rSCAN run on Pb2S2SeSn [Imm2] (remark: doubtful: the gap is so narrow that the bands may be crossed or inverted) finished: calculated smallest direct gap = 0.059 eV
LDA run on As2B5N3 [R3m] finished: density of states within about 0.2 eV of the Fermi level = 0.081 states/eV per atom
rev-vdW-DF2 run on 1T-HfSe2 [P-3m1] finished: volume = 24.8 Å³/atom
PBE run on InGa3Al2N6 (indium gallium aluminum nitride) [Cm], under biaxial strain of +0.75% in the (001) plane finished: hole mass (harmonic mean over directions) = 0.564 m_e, energy relative to the unstrained cell = 1.481 meV/atom, mean in-plane stress, positive in tension = 2.733 GPa
PBEsol run on Fe2PtPd [Cmmm] finished: density of states within about 0.2 eV of the Fermi level = 0.646 states/eV per atom, mean Fermi velocity = 4.359 10⁵ m/s, spin polarisation near the Fermi level = -44.57 %, largest spin moment on one atom = 2.859 μB, Drude plasma energy (mean over directions) = 6.100 eV, resistivity times mean free path, ρλ (mean over directions) = 8.192 10⁻¹⁶ Ω m²
PBEsol run on ordered Al0.75In0.25P [P-43m], ε_[001] = -0.5%, uniaxial finished: lowest optical phonon at the zone centre (negative if imaginary) = 90.93 cm⁻¹
PW91 run on NaMgHI2 [P2/m] finished: calculated band gap = 2.37 eV
PBEsol run on Fe-Mn-Pt-Ni compound Fe2MnPt3Ni2 [Pmmm] (remark: not the ground state) finished: net moment = 1.42 μB/atom
LDA+U run on Ni4O5 (nickel oxide) [Cmcm] finished: net moment = 0.67 μB/atom
r2SCAN run on rock-salt ZrN [Fm-3m], +1.2% biaxial strain in the (001) plane finished: density of states within about 0.2 eV of the Fermi level = 0.332 states/eV per atom, mean Fermi velocity = 10.17 10⁵ m/s, energy relative to the unstrained cell = 6.298 meV/atom, mean in-plane stress, positive in tension = 6.976 GPa
PBE run on Au-Cu-Sn compound AuCuSn2 [Pmma], shear strain of +1.5% between the [100] and [001] directions finished: density of states within about 0.2 eV of the Fermi level = 0.349 states/eV per atom
MACE-MPA-0 (machine-learned potential) run on Li6CdCl8 (lithium cadmium chloride) [Fm-3m] finished: lowest optical phonon at the zone centre (negative if imaginary) = 72.03 cm⁻¹
r2SCAN run on TiNbN2 (titanium niobium nitride) [Fd-3m] finished: density of states within about 0.4 eV of the Fermi level = 0.429 states/eV per atom
MACE-MPA-0 (machine-learned potential) run on GePtRuSi [Pmn2_1] (remark: doubtful: it relaxed to a cell whose proportions differ from the given one's by over 8%) finished: bulk modulus = 174 GPa
PBE run on MnSnN2 (manganese tin nitride) [C2/m] finished: volume = 11.9 Å³/atom
PBE run on EuPd2Ge2 (europium palladium germanide) [P4/nmm], under an applied pressure of 8 GPa finished: lattice constant a = 4.241 Å, lattice constant c = 10.14 Å, density = 9.292 g/cm³, mean distance to the nearest neighbour = 2.614 Å, shortest distance from Pd to its first shell of neighbours = 2.425 Å, longest distance from Pd to its first shell of neighbours = 2.500 Å
PBE run on zinc-blende InP [F-43m] finished: Poisson's ratio (Hill average) = 0.276, Vickers hardness (empirical estimate) = 4.795 GPa, longitudinal speed of sound in a polycrystal = 4.726 km/s, transverse speed of sound in a polycrystal = 2.629 km/s, elastic Debye temperature = 292.9 K; vs measured: Poisson's ratio 0.36, microindentation hardness 540 kgf/mm², longitudinal speed of sound 5.16 km/s, transverse speed of sound 3.1 km/s, Debye temperature 420 K (cubic, 300 K)
rigid-ion Morse (force field) run on Mg4TiSnO8 (magnesium titanium tin oxide) [F-43m] (remark: without LO-TO splitting) finished: top optical phonon = 848 cm-1
rigid-ion Morse (force field) run on GeO4Zr [P4/nbm] finished: bulk modulus = 262 GPa; vs measured: GeO4Zr (I41/a): bulk modulus 238 GPa (high-pressure angle-dispersive powder X-ray diffraction)
GFN1-xTB (tight binding) run on zinc blende Si0.5Ge0.5 [F-43m], (110) in-plane biaxial strain of +2.4%, no out-of-plane cell relaxation (remark: without LO-TO splitting) finished: top optical phonon = 309 cm-1; vs measured: Si0.5Ge0.5 (diamond-type random alloy, Fd-3m): highest zone-centre phonon 490 cm⁻¹ (film, 300 K, Raman scattering)
PET-MAD-S 1.6 (machine-learned potential) run on C6Hf2Si3Ta [P3m1] finished: volume = 12.8 Å³/atom
LDA run on AsAu2BaP [I4mm] finished: density of states within about 0.2 eV of the Fermi level = 0.242 states/eV per atom
PBE+U run on EuSrGd4O8 [Pmc21] finished: lattice constant a = 3.491 Å, lattice constant b = 12.17 Å, lattice constant c = 10.25 Å
PBEsol run on Ga5P4As [R3m], -1.6% uniaxial strain along [1-100] finished: mean transverse strain = 0.377 %